Calculated properties

Within DFT (PBEsol), N2TaV (No. 123) (at 5 GPa) is found to have an a-axis lattice constant of 3.000 Å, a lattice constant c of 4.231 Å, a mass density of 11.33 g/cm³, an avg. NN distance rNN of 2.115 Å, a minimum distance from Ta to its nearest neighbors of 2.115 Å and a longest Ta bond length in the first coordination shell of 2.121 Å. AsSbSr3 (No. 221) (at 0.5 GPa) was studied in HSE06 hybrid DFT, where its calculated bandgap energy equals 0.83 eV. Al4As2NSb (No. 25) was studied in DFT (PBEsol), where its E_f equals -0.32 eV/atom. Within DFT (PBE), delafossite copper(I) aluminate (No. 166) is found to have a calculated bandgap energy of 1.80 eV. Within DFT (PBE), CaO6PbTi2 (No. 99) (at 2.5 GPa) (remark: without LO-TO splitting) is found to have a highest phonon wavenumber at q = 0 (without LO–TO splitting) of 827 cm-1. HfIr2O8W (No. 47) (on the lattice of WRuIr2O8) was studied in DFT (PBEsol), where its near-Fermi-level density of states (DOS, window half-width ≈ 0.4 eV) equals 0.393 states/eV per atom. Within DFT (PBE), Au4In7Bi (Amm2) (+2.4% biaxial strain in the (100) plane) (remark: doubtful) is found to have an E_strained − E_unstrained of 6.534 meV per atom. Within DFT (PBEsol), BrClInTl (No. 99) (remark: doubtful) is found to have a hole effective mass (harmonic mean over directions) of 0.256 mₑ. Within DFT-LDA, CSi3Sn2 (No. 156) is found to have a calculated bandgap energy of 0.00 eV. Fe2TiV (No. 123) was studied in LAK (remark: doubtful), where its near-Fermi-level density of states (DOS, window half-width ≈ 0.2 eV) equals 0.582 states/eV per atom, its average band velocity magnitude at EF equals 4.162 10⁵ m/s, its spin polarization near the Fermi level equals 20.93 % and its maximum site-projected spin moment equals 1.950 Bohr magnetons. AuBiCu3In (No. 187) was studied in r2SCAN meta-GGA, where its mass density equals 10.75 g/cm³, its avg. NN distance rNN equals 2.604 Å, its a-axis lattice constant equals 4.599 Å, its lattice constant c equals 5.997 Å and its ⟨d⟩ from the Au site to its 11 NNs equals 2.870 Å. CoGa4 (No. 229) was studied in DFT (PBE), where its atomic volume equals 17.4 A^3/atom. zinc-blende GaP (F-43m) was studied in GW (G₀W₀@PBE), where its calculated minimum direct band gap equals 2.406 eV. As measured, GaP (F-43m) has a smallest direct gap of 2.8 eV (zincblende, Γ15v to Γ1c). Within DFT-LDA, tricopper silicide (No. 225) (remark: doubtful: it includes the strain energy of another functional's geometry) is found to have an E_f of -0.02 eV/atom. Measurements on Cu3Si (phase not stated) find a formation enthalpy of -13.6 kJ/mol. Al2NiRu (No. 123) was studied in DFT (PBEsol), where its atomic volume equals 12.5 A^3/atom. cubic double perovskite barium ferromolybdate was studied in SCAN, where its near-Fermi-level density of states (DOS, window half-width ≈ 0.2 eV) equals 0.175 states/eV per atom, its spin polarization near the Fermi level equals -100 % and its maximum site-projected spin moment equals 3.861 Bohr magnetons. In the lab, it shows an ordered moment of 4.1 μB (for Fe, give or take 0.1, at 10 K, by neutron diffraction, on a powder).